Calculated properties

* BiWO4 in Pna21: r²SCAN+U (remark: the magnetic order is undecided) maximum local magnetic moment 0.42 Bohr magnetons, saturation magnetic polarisation Js 0.00 T, energy advantage of parallel spin alignment over the best alternative arrangement -1 meV per magnetic atom
* ordered IrAs0.5P1.5 in P2_1, #4: r²SCAN+rVV10 shear modulus μ 136 GPa, modulus of elasticity 333 GPa
* Ni2CoSe6 in Pbca, #61: r2SCAN meta-GGA magnetic moment 0.00 Bohr magnetons per atom
* Fe2O(AsF6)4 in Pmc2_1, #26: r²SCAN+U+rVV10 magnetic moment 0.00 Bohr magnetons per atom
* chalcopyrite CuBS2: AFQMC on cohesion (against r²SCAN) AFQMC correction to the cohesive energy -0.01 eV/atom
* Th2TcCo3 in C2/m: r2SCAN meta-GGA formation energy per atom -0.05 eV/atom
* Gd2Ni2O5 in P2_1/m, #11: r²SCAN+U magnetic moment 0.00 Bohr magnetons per atom
* orthorhombic Bi2Se3 in Pnma, #62: G0W0 with spin-orbit coupling computed band-gap energy 1.00 eV [experiment: Bi2Se3 (tetradymite, R-3m): band gap = 0.27 eV (298 K)]
* Na3FeSc2Ir2O9 in P-6m2: r2SCAN meta-GGA shear modulus μ 70 GPa, modulus of elasticity 179 GPa
* ScBO3 in P-1, #2: r2SCAN meta-GGA mean atomic volume 9.4 Å^3/atom [experiment: ScBO3 (R-3c): volume = 9.93 Å³/atom (diffraction)]
* GdRuO4 in P-1, #2: r2SCAN meta-GGA energy of the lowest non-altermagnetic order relative to the lowest altermagnetic order -1.1 meV per magnetic atom
* GaAlTa2O8 in I-4, #82: r2SCAN meta-GGA magnetic moment 0.00 Bohr magnetons per atom
* Zn2V2O7 in P-1, wavelength: 589: HSE06 with independent particles, at long wavelengths long-wavelength refractive index (HSE06-IPA) 2.08, Δn(ω→0) (IPA on HSE06 bands) 0.121
* TiH in Fm-3m, (100) surface: r2SCAN meta-GGA specific surface energy 1.60 J/m²
* LiCoGe in P4/nmm, #129: r2SCAN meta-GGA crystallographic density Dx 5.25 g cm⁻³, formation energy ΔEcp relative to the most competing phases -2 meV/atom, cohesive energy 3.62 eV/atom, DOS(EF) 0.28 per eV per atom
* U3N5 in P6_3/mmc, #194: r2SCAN meta-GGA maximum local magnetic moment 1.06 Bohr magnetons, saturation magnetic polarisation Js 0.33 T, magnitude of the spin polarization at the Fermi level 100 %, energy advantage of parallel spin alignment over the best alternative arrangement 5 meV per magnetic atom
* FeAlW2O6F6 in R3, #146: r²SCAN+U+rVV10 computed band-gap energy 2.98 eV
* Cr2GeB in P6_3/mmc, #194, double counting: fixed, bands: pbesol, kelvin: 600: PBEsol+DMFT at 600 K with a fixed double counting, paramagnetic charge gap of the paramagnetic DMFT solution 0.0 eV, mass renormalisation factor within DMFT 1.46, linear specific-heat coefficient γ (DMFT, per f.u.) 11.0 mJ/(mol K²), DMFT long-time local moment along one axis in the paramagnetic state, maximum over sites 0.44 Bohr magnetons, largest DMFT instantaneous local moment m_inst along the spin quantisation axis 1.99 Bohr magnetons
* MgGeAs2 in P4_12_12, #92: r²SCAN+rVV10 mean atomic volume 25.6 Å^3/atom
* CoPd5In9 in P31m, #157: r2SCAN meta-GGA magnetic moment 0.00 Bohr magnetons per atom
* CuZrNbO5 in P2_1/c, #14, non-spin-polarized: r²SCAN+rVV10 mean atomic volume 11.9 Å^3/atom
* MgSn2Sb2 in P-3m1, #164: r²SCAN+rVV10 magnetic moment 0.00 Bohr magnetons per atom
* NiGeWO6 in P321: r²SCAN+U formation energy per atom -1.84 eV/atom
* Sc6Si in Cmcm: r2SCAN meta-GGA maximum local magnetic moment 0.53 Bohr magnetons, saturation magnetic polarisation Js 0.00 T, magnitude of the spin polarization at the Fermi level 0.00 %
* (041)-oriented KTlBiF6 surface in Cmmm, #65: r2SCAN meta-GGA specific surface energy 0.26 J/m²
* Sn2NbSiS6 in P-1, #2: r²SCAN+rVV10 magnetic moment 0.00 Bohr magnetons per atom
* Lu2Zn2O5 in Pnnm: PET-MAD, harmonic, on a structure that the potential relaxed and DFT didn't lowest Γ-point optical phonon frequency from a machine-learned potential (negative if imaginary) 57 cm^-1, ω_max(Γ) (MLIP, no LO-TO splitting) 629 cm^-1, MLIP-predicted frequency of the softest cell-doubling mode (negative for an unstable mode) 34 cm^-1, most negative phonon frequency (MLIP, 0 if no imaginary modes) 0 cm^-1, phonon ω_max (MLIP) 643 cm^-1, first moment of the normalised phonon DOS from a machine-learned potential 290 cm^-1
* Zn2HfGeO6 in P2_1/c, #14: HSE06 hybrid DFT formation energy per atom -2.22 eV/atom
* (11-24)-oriented Mn4GaGe surface in P-6m2, #187: r2SCAN meta-GGA specific surface energy 1.39 J/m²
* MnNiSi2 in P2_1, #4, double counting: fixed, bands: r2scan, kelvin: 600: r²SCAN+DMFT at 600 K with a fixed double counting share of the density of states projected onto magnetic ions at the poorer gap edge in dynamical mean-field theory (0 if there is no gap or a wide band sets it) 0.00 %
* CsAg(NO3)F in P-6m2, #187: G0W0@r²SCAN smallest direct energy gap from single-shot GW with r²SCAN orbitals and eigenvalues 5.79 eV, offset of the smallest direct gap above the band gap in G0W0 starting from r2SCAN 0.73 eV
* BaTi2As2 in I4/mmm: r2SCAN meta-GGA (remark: the magnetic order is undecided) maximum local magnetic moment 0.28 Bohr magnetons, saturation magnetic polarisation Js 0.00 T, magnitude of the spin polarization at the Fermi level 0.00 %, energy advantage of parallel spin alignment over the best alternative arrangement 0.0 meV per magnetic atom